Q: What does GGA-PBE give for CdI2-type titanium ditelluride?
A: The lattice parameter a is 3.762 Å and the lattice parameter c is 7.001 Å.
Experiment gives it a = 3.766 Å (CdI2 type).

Task: estimate the r2SCAN+rVV10, corrected for spin-orbit coupling result for orthorhombic bismuth zinc oxyborate [Pba2].
Answer: theoretical Eg 2.6 eV
In experiments on Bi2ZnB2O7 (phase not stated), the band gap is 3.03 eV.

Task: estimate the BLYP result for zinc-blende ZnTe.
Answer: εs 14
Experimentally, ZnTe (F-43m) has a static permittivity of 10.4 (zincblende).

Task: estimate the HSE result for monoclinic dibismuth trimolybdenum dodecaoxide [P2₁/c] (structure from r2SCAN relaxation).
Answer: theoretical Eg 3.7 eV
As measured, it has a band gap of 2.88 eV.

Task: estimate the r2SCAN+rVV10 result for matlockite-type lanthanum oxychloride.
Answer: lattice parameter a 4.102 Å and lattice parameter c 6.896 Å
In the lab, LaOCl (P4/nmm) shows a = 4.121, c = 6.88 Å (301 K, X-ray powder diffraction).

Task: estimate the revPBE result for cubic double perovskite barium magnesium tungstate.
Answer: V/N 14 A^3/atom
Experiment gives it a volume of 13.32 Å³/atom (diffraction).

Task: estimate the r2SCAN+rVV10, corrected for spin-orbit coupling result for orthorhombic iron ditelluride.
Answer: theoretical smallest direct gap 0.94 eV

Q: What does r2SCANh give for orthorhombic iridium diselenide [Pnma]?
A: The theoretical Eg is 0.8 eV.
Experiment gives IrSe2 (Pnma) an optical gap of 1.0 eV (orthorhombic, polycrystal, p-type, approximate value).